First-principles data

When trigonal O6PmRhTe (P-31c, No. 163) is calculated with r2SCAN shifted to the HSE06 gap, the refractive index in the long-wavelength limit is 2.06, the high-frequency dielectric constant ε∞ is 4.23, the n at 589 nm is 2.11, the Δn (long-wavelength limit) is 0.132, the Δn at 589 nm is 0.151 and the Abbe number is 28.
We ran r2SCAN shifted to the HSE06 gap on orthorhombic Cl2K5O4Tc (Amm2, No. 38) and found that its refractive index in the long-wavelength limit is 1.66, its high-frequency dielectric constant ε∞ is 2.76, its n at 589 nm is 1.70, its Δn (long-wavelength limit) is 0.040, its Δn at 589 nm is 0.058 and its Abbe number is 16.
When triclinic Ag4F7Li (P1, No. 1) is calculated with r2SCAN shifted to the HSE06 gap, the refractive index in the long-wavelength limit is 2.27, the high-frequency dielectric constant ε∞ is 5.14, the n at 589 nm is 3.51, the Δn (long-wavelength limit) is 0.739, the Δn at 589 nm is 3.523 and the photon energy hν at the 1 per micron onset of direct absorption is 1.76 eV.
When trigonal ClPoSb (P3m1, No. 156) is calculated with r2SCAN+rVV10 shifted to the HSE06 gap, the refractive index in the long-wavelength limit is 3.50, the high-frequency dielectric constant ε∞ is 12.3, the n at 589 nm is 4.45, the Δn (long-wavelength limit) is 0.369, the Δn at 589 nm is 1.125 and the photon energy hν at the 1 per micron onset of direct absorption is 1.41 eV.
When hexagonal BaH3NaPt (P6_3/mmc, No. 194) is calculated with r2SCAN shifted to the HSE06 gap, the refractive index in the long-wavelength limit is 2.44, the high-frequency dielectric constant ε∞ is 5.93, the n at 589 nm is 2.72, the Δn (long-wavelength limit) is 0.123, the Δn at 589 nm is 0.101 and the photon energy hν at the 1 per micron onset of direct absorption is 2.57 eV.
Measurements on BaWO4 (I41/a) find a refractive index of 1.84. We ran r2SCAN shifted to the HSE06 gap on BaWO4 (Cmcm) and found that its refractive index in the long-wavelength limit is 2.20, its high-frequency dielectric constant ε∞ is 4.83, its n at 589 nm is 2.28, its Δn (long-wavelength limit) is 0.121, its Δn at 589 nm is 0.128 and its Abbe number is 20.
When Li2Cd3(SeO3)4 (P-1) is calculated with r2SCAN shifted to the HSE06 gap, the refractive index in the long-wavelength limit is 1.82, the high-frequency dielectric constant ε∞ is 3.30, the n at 589 nm is 1.85, the Δn (long-wavelength limit) is 0.060, the Δn at 589 nm is 0.064 and the Abbe number is 36.
Experiment gives NaCl (Fm-3m) a refractive index of 1.522 (at 4000 nm, 293 K). Experiment gives NaCl (NaCl structure, Fm-3m) an electronic permittivity of 2.25 (square of refractive index). We ran r2SCAN shifted to the HSE06 gap on B2 sodium chloride (Pm-3m, No. 221) and found that its refractive index in the long-wavelength limit is 1.64, its high-frequency dielectric constant ε∞ is 2.71, its n at 589 nm is 1.67, its Abbe number is 45, its photon energy hν at the 1 per micron onset of direct absorption is 5.99 eV and its theoretical absorption onset energy minus bandgap is 0.57 eV.
We ran r2SCAN shifted to the HSE06 gap+SOC on monoclinic AtBrCa (C2/m, No. 12) and found that its refractive index in the long-wavelength limit is 1.96, its high-frequency dielectric constant ε∞ is 3.83, its n at 589 nm is 2.03, its Δn (long-wavelength limit) is 0.032, its Δn at 589 nm is 0.041 and its Abbe number is 19.
When monoclinic C14H10Cl2N2 (P2_1/c, No. 14) is calculated with r2SCAN+rVV10 shifted to the HSE06 gap, the refractive index in the long-wavelength limit is 1.98, the high-frequency dielectric constant ε∞ is 3.92, the n at 589 nm is 2.14, the Δn (long-wavelength limit) is 0.640, the Δn at 589 nm is 0.853 and the Abbe number is 6.2.
When Tl2HgSiTe4 (I-42m) is calculated with r2SCAN+rVV10 shifted to the HSE06 gap, the refractive index in the long-wavelength limit is 3.48, the high-frequency dielectric constant ε∞ is 12.1, the n at 589 nm is 4.06, the Δn (long-wavelength limit) is 0.156, the Δn at 589 nm is 1.351 and the photon energy hν at the 1 per micron onset of direct absorption is 1.17 eV.
We ran r2SCAN+U+rVV10 shifted to the HSE06 gap on monoclinic Br8Fe2In (Cm, No. 8) and found that its refractive index in the long-wavelength limit is 2.07, its high-frequency dielectric constant ε∞ is 4.29, its n at 589 nm is 2.09, its Δn (long-wavelength limit) is 0.186, its Δn at 589 nm is 0.293 and its photon energy hν at the 1 per micron onset of direct absorption is 1.65 eV.
When rhombohedral NaNbO12P3Sc (R3c, No. 161) is calculated with r2SCAN shifted to the HSE06 gap, the refractive index in the long-wavelength limit is 1.74, the high-frequency dielectric constant ε∞ is 3.03, the n at 589 nm is 1.78, the Δn (long-wavelength limit) is 0.013, the Δn at 589 nm is 0.012 and the Abbe number is 26.
When triclinic C4H8Cl3MoO2 (P-1, No. 2) is calculated with r2SCAN+rVV10 shifted to the HSE06 gap, the refractive index in the long-wavelength limit is 1.81, the high-frequency dielectric constant ε∞ is 3.27, the n at 589 nm is 1.86, the Δn (long-wavelength limit) is 0.080, the Δn at 589 nm is 0.100 and the Abbe number is 19.
We ran r2SCAN+rVV10 shifted to the HSE06 gap on monoclinic F4Ge2O (Cc, No. 9) and found that its refractive index in the long-wavelength limit is 1.57, its high-frequency dielectric constant ε∞ is 2.46, its n at 589 nm is 1.59, its Δn (long-wavelength limit) is 0.036, its Δn at 589 nm is 0.040 and its Abbe number is 34.
We ran r2SCAN shifted to the HSE06 gap on BaTa2N4 (Cc) and found that its refractive index in the long-wavelength limit is 2.28, its high-frequency dielectric constant ε∞ is 5.18, its n at 589 nm is 2.38, its Δn (long-wavelength limit) is 0.102, its Δn at 589 nm is 0.110 and its Abbe number is 16.
We ran r2SCAN shifted to the HSE06 gap on monoclinic HInLi2O8P2 (P2_1, No. 4) and found that its refractive index in the long-wavelength limit is 1.62, its high-frequency dielectric constant ε∞ is 2.62, its n at 589 nm is 1.63, its Δn (long-wavelength limit) is 0.015, its Δn at 589 nm is 0.016 and its Abbe number is 73.
When Ca2PtO4 (Imma) is calculated with r2SCAN shifted to the HSE06 gap, the refractive index in the long-wavelength limit is 2.08, the high-frequency dielectric constant ε∞ is 4.32, the n at 589 nm is 2.15, the Δn (long-wavelength limit) is 0.204, the Δn at 589 nm is 0.231 and the Abbe number is 19.
We ran r2SCAN shifted to the HSE06 gap on rhombohedral Ba3O6RbSb (R-3c, No. 167) and found that its refractive index in the long-wavelength limit is 1.89, its high-frequency dielectric constant ε∞ is 3.56, its n at 589 nm is 1.92, its Δn (long-wavelength limit) is 0.022, its Δn at 589 nm is 0.024 and its Abbe number is 36.
We ran r2SCAN+rVV10 shifted to the HSE06 gap on monoclinic CsNaPaS3 (P2_1/m, No. 11) and found that its refractive index in the long-wavelength limit is 2.02, its high-frequency dielectric constant ε∞ is 4.07, its n at 589 nm is 2.22, its Δn (long-wavelength limit) is 0.131, its Δn at 589 nm is 0.311 and its photon energy hν at the 1 per micron onset of direct absorption is 2.19 eV.
We ran r2SCAN shifted to the HSE06 gap on rhombohedral terbium formate (Tb(HCO2)3) (R3m, No. 160) and found that its refractive index in the long-wavelength limit is 1.71, its high-frequency dielectric constant ε∞ is 2.92, its n at 589 nm is 1.73, its Δn (long-wavelength limit) is 0.021, its Δn at 589 nm is 0.025 and its Abbe number is 54.
When monoclinic Ba3O16PbS4 (Pm, No. 6) is calculated with r2SCAN shifted to the HSE06 gap, the refractive index in the long-wavelength limit is 1.72, the high-frequency dielectric constant ε∞ is 2.96, the n at 589 nm is 1.74, the Δn (long-wavelength limit) is 0.020, the Δn at 589 nm is 0.021 and the Abbe number is 63.
We ran r2SCAN+rVV10 shifted to the HSE06 gap on triclinic C17H8Br2F4O2 (P-1, No. 2) and found that its refractive index in the long-wavelength limit is 1.85, its high-frequency dielectric constant ε∞ is 3.42, its n at 589 nm is 1.93, its Δn (long-wavelength limit) is 0.511, its Δn at 589 nm is 0.606 and its photon energy hν at the 1 per micron onset of direct absorption is 2.87 eV.
We ran r2SCAN shifted to the HSE06 gap on TlPaNpO6 (Imma) and found that its refractive index in the long-wavelength limit is 2.02, its high-frequency dielectric constant ε∞ is 4.09, its n at 589 nm is 2.08, its Δn (long-wavelength limit) is 0.035, its Δn at 589 nm is 0.042 and its Abbe number is 23.
We ran r2SCAN+rVV10 shifted to the HSE06 gap on monoclinic C11H9BrO4 (P2_1, No. 4) and found that its refractive index in the long-wavelength limit is 1.91, its high-frequency dielectric constant ε∞ is 3.66, its n at 589 nm is 2.07, its Δn (long-wavelength limit) is 0.614, its Δn at 589 nm is 0.899 and its photon energy hν at the 1 per micron onset of direct absorption is 2.94 eV.
We ran r2SCAN+rVV10 shifted to the HSE06 gap on BaPb2P2 (R-3m) and found that its refractive index in the long-wavelength limit is 3.73, its high-frequency dielectric constant ε∞ is 13.9, its n at 589 nm is 4.35, its Δn (long-wavelength limit) is 0.224, its Δn at 589 nm is 0.827 and its photon energy hν at the 1 per micron onset of direct absorption is 0.86 eV.
We ran r2SCAN+rVV10 shifted to the HSE06 gap on monoclinic Cl6HoK2Na (P2_1/c, No. 14) and found that its refractive index in the long-wavelength limit is 1.65, its high-frequency dielectric constant ε∞ is 2.71, its n at 589 nm is 1.67, its Δn (long-wavelength limit) is 0.003, its Δn at 589 nm is 0.003 and its Abbe number is 46.
When rhombohedral AsKLiRb (R3m, No. 160) is calculated with r2SCAN+rVV10 shifted to the HSE06 gap, the refractive index in the long-wavelength limit is 2.57, the high-frequency dielectric constant ε∞ is 6.58, the n at 589 nm is 3.12, the Δn (long-wavelength limit) is 0.087, the Δn at 589 nm is 0.875 and the photon energy hν at the 1 per micron onset of direct absorption is 0.83 eV.
We ran r2SCAN shifted to the HSE06 gap on monoclinic palladium selenate (PdSeO4) (C2/c, No. 15) and found that its refractive index in the long-wavelength limit is 1.93, its high-frequency dielectric constant ε∞ is 3.73, its n at 589 nm is 2.00, its Δn (long-wavelength limit) is 0.187, its Δn at 589 nm is 0.207 and its Abbe number is 17.
We ran r2SCAN+rVV10 shifted to the HSE06 gap on monoclinic AsCsMgS3 (P2_1/m, No. 11) and found that its refractive index in the long-wavelength limit is 2.49, its high-frequency dielectric constant ε∞ is 6.22, its n at 589 nm is 2.80, its Δn (long-wavelength limit) is 0.509, its Δn at 589 nm is 0.825 and its photon energy hν at the 1 per micron onset of direct absorption is 2.46 eV.
When orthorhombic Ag2F5Sc (Pnma, No. 62) is calculated with r2SCAN shifted to the HSE06 gap, the refractive index in the long-wavelength limit is 1.68, the high-frequency dielectric constant ε∞ is 2.84, the n at 589 nm is 1.70, the Δn (long-wavelength limit) is 0.008, the Δn at 589 nm is 0.008 and the Abbe number is 50.
When tetragonal Al2Ba2CsF11 (I4/mmm, No. 139) is calculated with r2SCAN shifted to the HSE06 gap, the refractive index in the long-wavelength limit is 1.45, the high-frequency dielectric constant ε∞ is 2.10, the n at 589 nm is 1.46, the Δn (long-wavelength limit) is 0.005, the Δn at 589 nm is 0.005 and the Abbe number is 110.